DFT-HSE06 gives SnCd3SSe3 (R3m) (at 1 GPa) a volume of 23.0 Å³/atom. DFT-PBEsol predicts that NiFeNbSi2 (I-4m2, tetragonal) has a volume of 12.6 Å³/atom. DFT-HSE06 predicts that Ba2Zn4AlGaGe2 (Amm2) has a volume of 22.2 Å³/atom. r2SCAN+D3(BJ) gives Zr3SeS5 (R3, rhombohedral) (+0.5% biaxial strain in the (0001) plane) a volume of 23.4 Å³/atom. Experiment gives unstrained ZnS (F-43m) a volume of 20.51 Å³/atom (diffraction). Stillinger-Weber (force field) gives zinc-blende ZnS (-1% biaxial strain in the (111) plane) a volume of 19.6 Å³/atom. Experiment gives Cu3P (P63cm) a volume of 12.48 Å³/atom (diffraction). DFT-HSE06 predicts that Cu3P (Pm-3m) has a volume of 21.4 Å³/atom. DFT-HSE06 gives In2C3 (C2/m, monoclinic) a volume of 16.0 Å³/atom. DFT-PBEsol predicts that CuMoTiHf (Imm2, orthorhombic) has a volume of 15.8 Å³/atom. GAM predicts that ZnBr3 (C2, monoclinic) has a volume of 35.4 Å³/atom. DFT-r2SCAN predicts that Ag2AuMg3 (P4/mmm, tetragonal) has a volume of 17.8 Å³/atom. In the lab, AuI (P42/ncm) shows a volume of 32.48 Å³/atom (diffraction). r2SCAN+D3(BJ) predicts that AuI (P-3m1, trigonal) has a volume of 30.7 Å³/atom. DFT (LDA) predicts that GaAgMg2Te4 (I-42m, tetragonal) has a volume of 30.7 Å³/atom. DFT-PBEsol predicts that chalcopyrite AlGaP2 has a volume of 20.3 Å³/atom. r2SCAN+D3(BJ) gives MoReS3Te (P3m1) a volume of 19.1 Å³/atom. DFT (LDA) predicts that K2H2Te (C2/c, monoclinic) has a volume of 24.7 Å³/atom. r2SCAN+D3(BJ) gives ZrS3 (P2_1/m, monoclinic) a volume of 20.8 Å³/atom. SevenNet-l3i5 (machine-learned potential) predicts that GaIrSr2N (P4/mmm, tetragonal) has a volume of 23.2 Å³/atom. MACE-MPA-0+D3(BJ) (machine-learned potential) gives TiIn2CaO6 (R3, rhombohedral) (at 9 GPa) a volume of 12.0 Å³/atom. EAM (force field) gives PdCo3Ni2 (P-6m2, hexagonal) (-1% biaxial strain in the (11-20) plane) a volume of 11.7 Å³/atom. DFT-PBEsol gives Sn8PtIr3 (Pm-3m, cubic) a volume of 21.5 Å³/atom. DFT-PBEsol gives SnSi2 (Imma) (at 2 GPa) a volume of 23.4 Å³/atom. DFT-PBEsol predicts that IrNb7 (I4/mmm, tetragonal) has a volume of 16.9 Å³/atom. MS-B86bl gives TlKSeS (Ima2, orthorhombic) a volume of 30.4 Å³/atom. DFT-HSE06 gives SnPb6Se7 (I4/mmm, tetragonal) a volume of 29.1 Å³/atom.